DFT results

Br<sub>3</sub>F (Cmc2<sub>1</sub>, orthorhombic), at 6 GPa | HSE06+D3 | unit-cell edge length a 6.252 Å | b 7.962 Å | lattice parameter c 7.065 Å | density 4.887 g/cm^3 | average nearest-neighbour interatomic distance 2.126 Å | shortest center-to-vertex distance in the F coordination polyhedron 1.898 Å
Ti<sub>2</sub>As (I4/mmm, tetragonal) | DFT-r2SCAN | unit-cell edge length a 3.670 Å | lattice parameter c 14.16 Å | density 5.943 g/cm^3 | average nearest-neighbour interatomic distance 2.603 Å
MgHg<sub>3</sub>ZnTe<sub>5</sub> (R3m, rhombohedral) | DFT-r2SCAN | unit-cell edge length a 4.565 Å | lattice parameter c 56.10 Å | density 6.541 g/cm^3 | average nearest-neighbour interatomic distance 2.778 Å | shortest center-to-vertex distance in the Zn coordination polyhedron 2.663 Å | maximum first-shell bond length around zinc 2.745 Å
Al<sub>2</sub>P (C2/m, monoclinic) | DFT-PBEsol | unit-cell edge length a 5.535 Å | b 3.191 Å | lattice parameter c 11.21 Å | density 2.849 g/cm^3 | average nearest-neighbour interatomic distance 2.553 Å | average nearest-neighbor distance around Al (CN = 6) 2.719 Å
GaAlO3 (R32) | DFT-r2SCAN | unit-cell edge length a 4.876 Å | lattice parameter c 13.21 Å | density 5.300 g/cm^3 | average nearest-neighbour interatomic distance 1.891 Å
CdAs<sub>2</sub> (I4<sub>1</sub>22, tetragonal), -0.8% uniaxial strain along [001] | DFT-HSE06 | unit-cell edge length a 8.085 Å | lattice parameter c 4.670 Å | density 5.706 g/cm^3 | average nearest-neighbour interatomic distance 2.530 Å | shortest center-to-vertex distance in the Cd coordination polyhedron 2.723 Å | maximum first-shell bond length around cadmium 2.723 Å [lab value: unstrained CdAs2 (I4122): a = 7.954, c = 4.678 Å; unstrained CdAs2 (tetragonal, I4122): density = 5.88 g/cm³]
CdZn3Se4 (R3m), at 3 GPa | DFT-HSE06 | unit-cell edge length a 4.031 Å | lattice parameter c 39.99 Å | density 5.529 g/cm^3 | average nearest-neighbour interatomic distance 2.452 Å | ⟨d⟩ from the Se site to its 4 NNs 2.481 Å
NbGaF6 (P312), -0.8% biaxial strain in the (0001) plane | DFT-PBEsol (remark: doubtful) | unit-cell edge length a 5.572 Å | lattice parameter c 5.494 Å
antiperovskite La<sub>3</sub>InN | DFT-r2SCAN | unit-cell edge length a 5.141 Å | density 6.667 g/cm^3 | average nearest-neighbour interatomic distance 2.783 Å | average nearest-neighbor distance around La (CN = 2) 2.570 Å [lab value: a = 5.102 Å (single crystal, single-crystal diffraction), density = 6.821 g/cm³ (cubic, calculated from X-ray lattice parameter)]
CuHg2AlSe4 (I-42m) | DFT-r2SCAN | unit-cell edge length a 5.828 Å | lattice parameter c 11.92 Å | density 6.623 g/cm^3 | average nearest-neighbour interatomic distance 2.483 Å
Sc2InAlN4 (R-3m), +1% uniaxial strain along [0001] | DFT-PBEsol | unit-cell edge length a 3.136 Å | lattice parameter c 30.64 Å | density 5.493 g/cm^3 | average nearest-neighbour interatomic distance 2.191 Å | shortest center-to-vertex distance in the Al coordination polyhedron 2.137 Å | maximum first-shell bond length around aluminum 2.137 Å
SrPd2In (P63/mmc), -1% uniaxial strain along [11-20] | DFT-r2SCAN | unit-cell edge length a 4.627 Å | lattice parameter c 10.30 Å | density 7.284 g/cm^3 | average nearest-neighbour interatomic distance 2.809 Å | shortest center-to-vertex distance in the Sr coordination polyhedron 3.113 Å | maximum first-shell bond length around strontium 3.721 Å
Cs<sub>2</sub>AuAs (Cmcm, orthorhombic), +1.5% biaxial strain in the (001) plane | DFT-r2SCAN | unit-cell edge length a 11.30 Å | b 7.935 Å | lattice parameter c 6.695 Å | density 5.948 g/cm^3 | average nearest-neighbour interatomic distance 3.111 Å | shortest center-to-vertex distance in the Au coordination polyhedron 2.505 Å
Ge₄SSeTe₂ (Pm) | r2SCAN+rVV10 | unit-cell edge length a 4.624 Å | b 3.924 Å | lattice parameter c 11.23 Å | density 5.351 g/cm^3 | average nearest-neighbour interatomic distance 2.548 Å | lattice angle β of the conventional cell 90.51 degrees
rock-salt TiN | DFT-r2SCAN | unit-cell edge length a 4.233 Å | density 5.420 g/cm^3 | average nearest-neighbour interatomic distance 2.116 Å | shortest Ti–X distance (X any atom) 2.116 Å [lab value: a = 4.24 Å, density = 5.4 g/cm³ (cubic (fcc))]
Au<sub>4</sub>Ag<sub>3</sub> (I4/mmm, tetragonal) | DFT-r2SCAN | unit-cell edge length a 2.916 Å | lattice parameter c 28.67 Å | density 15.14 g/cm^3 | average nearest-neighbour interatomic distance 2.897 Å
La<sub>2</sub>NiZn (Amm2, orthorhombic), at 6 GPa | DFT-PBEsol | unit-cell edge length a 4.270 Å | b 3.688 Å | lattice parameter c 10.79 Å | density 7.852 g/cm^3 | average nearest-neighbour interatomic distance 2.708 Å | shortest center-to-vertex distance in the Ni coordination polyhedron 2.480 Å
MoNi3Zn2 (P4/mmm) | DFT-r2SCAN | unit-cell edge length a 2.652 Å | lattice parameter c 10.24 Å | density 9.292 g/cm^3 | average nearest-neighbour interatomic distance 2.514 Å
ZrSi2-type HfSi<sub>2</sub> | DFT-r2SCAN | unit-cell edge length a 3.656 Å | b 14.59 Å | lattice parameter c 3.642 Å | density 8.024 g/cm^3 | average nearest-neighbour interatomic distance 2.554 Å | shortest center-to-vertex distance in the Hf coordination polyhedron 2.692 Å [lab value: a = 3.672, b = 14.57, c = 3.641 Å (diffraction, on the paper's own axes), density = 8030 kg/m³ (C49)]
AgAlS<sub>2</sub> (R-3m, rhombohedral) | DFT-r2SCAN | unit-cell edge length a 3.525 Å | lattice parameter c 21.83 Å | density 4.219 g/cm^3 | average nearest-neighbour interatomic distance 2.369 Å | shortest Ag–X distance (X any atom) 2.356 Å [lab value: AgAlS2 (chalcopyrite, I-42d): density = 3.94 g/cm³]
Ta<sub>3</sub>Pt (Pm-3n, cubic) | DFT-r2SCAN | unit-cell edge length a 5.164 Å | density 17.80 g/cm^3 | average nearest-neighbour interatomic distance 2.658 Å
SrSi2-type BaSi<sub>2</sub> | DFT-HSE06 | unit-cell edge length a 6.717 Å | density 4.242 g/cm^3 | average nearest-neighbour interatomic distance 2.756 Å | shortest center-to-vertex distance in the Si coordination polyhedron 2.445 Å | maximum first-shell bond length around silicon 2.445 Å [lab value: a = 6.715 Å (cubic SrSi2 type, metastable phase); BaSi2 (orthorhombic BaSi2 type, Pnma): density = 3.54 g/cm³]
Cu<sub>2</sub>In (Cmcm, orthorhombic), at 4 GPa | DFT-r2SCAN | unit-cell edge length a 8.665 Å | b 4.632 Å | lattice parameter c 4.305 Å | density 9.301 g/cm^3 | average nearest-neighbour interatomic distance 2.564 Å | shortest center-to-vertex distance in the In coordination polyhedron 2.664 Å
1T-ZrS2 (P-3m1) | r2SCAN+D3(BJ) | unit-cell edge length a 3.669 Å | lattice parameter c 5.839 Å | density 3.788 g/cm^3 | average nearest-neighbour interatomic distance 2.562 Å | average nearest-neighbor distance around Zr (CN = 6) 2.562 Å [lab value: a = 3.63, c = 5.85 Å (CdI2 type), density = 3.87 g/cm³ (hexagonal)]
HgN2 (C2/m) | DFT-r2SCAN | unit-cell edge length a 3.562 Å | density 4.828 g/cm^3 | average nearest-neighbour interatomic distance 1.872 Å | lattice angle β of the conventional cell 96.48 degrees
LaYCN<sub>2</sub>O<sub>2</sub> (P3m1, trigonal) | DFT-HSE06 | unit-cell edge length a 3.852 Å | lattice parameter c 8.279 Å | density 4.681 g/cm^3 | average nearest-neighbour interatomic distance 1.828 Å
NaTi<sub>2</sub>BiO<sub>6</sub> (R3, rhombohedral) | DFT-r2SCAN | unit-cell edge length a 5.462 Å | lattice parameter c 13.64 Å | density 5.988 g/cm^3 | average nearest-neighbour interatomic distance 1.964 Å [lab value: Na0.5Bi0.5TiO3 (alloy, rhombohedral perovskite, R3c): density = 6.01 g/cm³ (ceramic, X-ray density, powder XRD Rietveld)]
NaSr<sub>2</sub>CsCl<sub>6</sub> (R3, rhombohedral) | DFT-r2SCAN | unit-cell edge length a 7.597 Å | lattice parameter c 19.87 Å | density 2.728 g/cm^3 | average nearest-neighbour interatomic distance 2.922 Å
Ga<sub>2</sub>InNAs<sub>2</sub> (Cm, monoclinic) | DFT-r2SCAN | unit-cell edge length a 12.93 Å | b 3.805 Å | lattice parameter c 5.368 Å | density 5.824 g/cm^3 | average nearest-neighbour interatomic distance 2.180 Å | nearest-neighbor distance averaged over In atoms 2.189 Å
α-AgAlO<sub>2</sub> | DFT-r2SCAN | unit-cell edge length a 2.879 Å | lattice parameter c 18.38 Å | density 6.299 g/cm^3 | average nearest-neighbour interatomic distance 1.965 Å | average nearest-neighbor distance around Ag (CN = 2) 2.110 Å [lab value: a = 2.89, c = 18.27 Å]
CdAlSiN3 (P21) | DFT-HSE06 | unit-cell edge length a 5.557 Å | b 5.050 Å | lattice parameter c 5.566 Å | density 5.136 g/cm^3 | average nearest-neighbour interatomic distance 1.845 Å | lattice angle β of the conventional cell 119.9 degrees
SrMg2InSn (Fmm2) | DFT-PBEsol | unit-cell edge length a 6.581 Å | b 6.589 Å | lattice parameter c 12.58 Å | density 4.501 g/cm^3 | average nearest-neighbour interatomic distance 2.996 Å | average nearest-neighbor distance around Mg (CN = 4) 2.907 Å